DFT results

Compound, Space group, System, Theory, Result, measured
In2GaAlN4, Cm, -, PBEsol, unit cell dimension a 12.33 Å; b lattice parameter 3.326 Å; unit cell dimension c 11.61 Å; crystal density 6.076 g cm⁻³; ⟨d_NN⟩ 1.976 Å; cell angle beta (conventional cell) 118.6 deg, -
C1 N3 Nb2 V2, "Imm2, no. 44", -3% uniaxial strain along [001], r²SCAN, unit cell dimension a 2.924 Å; b lattice parameter 11.06 Å; unit cell dimension c 4.818 Å; crystal density 7.285 g cm⁻³; ⟨d_NN⟩ 2.096 Å; shortest Nb–neighbor distance in the first coordination shell 2.105 Å, -
SnSi4C5, Imm2, -, PBEsol, unit cell dimension a 3.166 Å; b lattice parameter 15.91 Å; unit cell dimension c 4.487 Å; crystal density 4.278 g cm⁻³; ⟨d_NN⟩ 1.905 Å; shortest Sn–neighbor distance in the first coordination shell 2.108 Å, -
Al1 Bi2 In1, "R-3m, no. 166", -1.5% uniaxial strain along [0001], PBE, unit cell dimension a 4.294 Å; unit cell dimension c 21.96 Å; crystal density 7.953 g cm⁻³; ⟨d_NN⟩ 3.020 Å; shortest Al–neighbor distance in the first coordination shell 2.954 Å; maximum first-shell Al–neighbour separation r_max 2.954 Å, -
Cd1 Ni1 Pd2, "Pmm2, no. 25", spins ferromagnetic, LDA, unit cell dimension a 2.765 Å; b lattice parameter 4.367 Å; unit cell dimension c 4.659 Å; crystal density 11.33 g cm⁻³; ⟨d_NN⟩ 2.654 Å, -
CO2, P6222, at 3 GPa, r²SCAN, unit cell dimension a 4.228 Å; unit cell dimension c 4.613 Å; crystal density 3.071 g cm⁻³; ⟨d_NN⟩ 1.380 Å; shortest C–neighbor distance in the first coordination shell 1.380 Å; maximum first-shell C–neighbour separation r_max 1.380 Å, "CO2 (dry ice, Pa-3) at ambient pressure: density = 1.563 g/cm³"
C5 Sn3 V2 Zr1, "P63/mmc, no. 194", -, PBE, unit cell dimension a 3.330 Å; unit cell dimension c 37.79 Å, -
SrHfO3, Pnma, +1.2% biaxial strain in the (001) plane, PBEsol, unit cell dimension a 5.849 Å; b lattice parameter 8.224 Å; unit cell dimension c 5.684 Å; crystal density 7.631 g cm⁻³; ⟨d_NN⟩ 2.170 Å; shortest O–neighbor distance in the first coordination shell 2.080 Å, "SrHfO3 (Pnma): a = 5.765, b = 8.134, c = 5.752 Å (powder, neutron diffraction, on the paper's own axes); unstrained SrHfO3 (orthorhombic perovskite, Pnma): density = 7.6 g/cm³"
Fe1 Mn5 O8, "Cm, no. 8", -, PBE+U, unit cell dimension a 10.62 Å; b lattice parameter 6.130 Å; unit cell dimension c 6.085 Å; cell angle beta (conventional cell) 124.7 deg, -
Al1 In1 N6 Sc4, "C2/m, no. 12", -, PBE, unit cell dimension a 16.31 Å; b lattice parameter 3.185 Å; unit cell dimension c 5.521 Å; crystal density 4.984 g cm⁻³; ⟨d_NN⟩ 2.194 Å; cell angle beta (conventional cell) 109.5 deg, -
Ag2 Co1 Ge1 O4, "P-3m1, no. 164", -, PBE+D3(BJ), unit cell dimension a 2.855 Å; unit cell dimension c 14.55 Å; crystal density 6.648 g cm⁻³; ⟨d_NN⟩ 2.013 Å; shortest Co–neighbor distance in the first coordination shell 1.903 Å; maximum first-shell Co–neighbour separation r_max 1.903 Å, -
Al2 N4 Sc1 Y1, "Pmm2, no. 25", -2.25% biaxial strain in the (100) plane, PBE, unit cell dimension a 3.110 Å; b lattice parameter 4.489 Å; unit cell dimension c 6.050 Å; crystal density 4.795 g cm⁻³; ⟨d_NN⟩ 2.102 Å; shortest Al–neighbor distance in the first coordination shell 2.030 Å, -
Ag1 Mg2 Pt1, "Fm-3m, no. 225", at 8 GPa, PBEsol, unit cell dimension a 6.257 Å; crystal density 9.531 g cm⁻³; ⟨d_NN⟩ 2.709 Å; mean bond length between the Pt site and its 8 nearest neighbours 2.709 Å, -
Al1 N3 Sc1 Y1, "Pm, no. 6", -, r²SCAN, unit cell dimension a 5.621 Å; b lattice parameter 3.167 Å; unit cell dimension c 7.846 Å; crystal density 4.827 g cm⁻³; ⟨d_NN⟩ 2.142 Å; cell angle beta (conventional cell) 91.97 deg, -
Bi1 Ge1 Sb1 Te4, "R3m, no. 160", -1% biaxial strain in the (0001) plane, PBEsol, unit cell dimension a 4.227 Å; unit cell dimension c 40.06 Å; crystal density 7.345 g cm⁻³; ⟨d_NN⟩ 2.983 Å; shortest Te–neighbor distance in the first coordination shell 2.871 Å; maximum first-shell Te–neighbour separation r_max 3.363 Å, -
Pb3SnSeTe3, P4/mmm, -1% uniaxial strain along [110], PBEsol, unit cell dimension a 4.437 Å; unit cell dimension c 12.63 Å; crystal density 8.025 g cm⁻³; ⟨d_NN⟩ 3.092 Å; shortest Te–neighbor distance in the first coordination shell 3.115 Å; maximum first-shell Te–neighbour separation r_max 3.268 Å, -
Co4 Nb1 Ta1, "P-3m1, no. 164", -1% biaxial strain in the (0001) plane, PBE, unit cell dimension a 4.719 Å; unit cell dimension c 7.789 Å; crystal density 11.27 g cm⁻³; ⟨d_NN⟩ 2.488 Å; shortest Co–neighbor distance in the first coordination shell 2.339 Å; maximum first-shell Co–neighbour separation r_max 2.391 Å, -
Ag2PbAsI, P3m1, -, rev-vdW-DF2, unit cell dimension a 4.465 Å; unit cell dimension c 8.029 Å; crystal density 7.484 g cm⁻³; ⟨d_NN⟩ 2.755 Å, -
Th2S3-type Ti2O3, Pnma, -, PBE, unit cell dimension a 7.878 Å; b lattice parameter 2.852 Å; unit cell dimension c 8.195 Å; crystal density 5.184 g cm⁻³; ⟨d_NN⟩ 2.053 Å, "a = 7.825, b = 2.851, c = 8.097 Å (powder, X-ray diffraction, on the paper's own axes); Ti2O3 (R-3c): density = 4.56 g/cm³"
Co2 F10 Mn1 Ti1, "P21/c, no. 14", -, PBE+U, unit cell dimension a 7.793 Å; b lattice parameter 6.591 Å; unit cell dimension c 8.701 Å; cell angle beta (conventional cell) 117.0 deg, -
Hf1 S2 Sn1 Te2, -, "two-dimensional (2D) nanosheet, +1.5% uniaxial strain in its plane, at right angles to a shortest lattice vector", PBEsol, unit cell dimension a 3.715 Å; b lattice parameter 6.897 Å; ⟨d_NN⟩ 2.642 Å; thickness between the outermost atoms 3.260 Å; shortest Te–neighbor distance in the first coordination shell 2.902 Å; maximum first-shell Te–neighbour separation r_max 2.968 Å, -
Ti2NbVO8, C2/m, at 6 GPa, PBE, unit cell dimension a 9.278 Å; b lattice parameter 5.922 Å; unit cell dimension c 4.643 Å; crystal density 4.785 g cm⁻³; ⟨d_NN⟩ 1.966 Å; shortest V–neighbor distance in the first coordination shell 1.970 Å, -
Co3 Na2 O6 Pd1, "C2/m, no. 12", -, PBE+U, unit cell dimension a 10.44 Å; b lattice parameter 6.015 Å; unit cell dimension c 6.560 Å; cell angle beta (conventional cell) 122.2 deg, -
O7 Sc1 Si2 Y1, "C2, no. 5", +0.8% biaxial strain in the (100) plane, PBEsol, unit cell dimension a 6.658 Å; b lattice parameter 8.739 Å; unit cell dimension c 4.741 Å; crystal density 3.718 g cm⁻³; ⟨d_NN⟩ 1.740 Å; shortest Si–neighbor distance in the first coordination shell 1.642 Å, -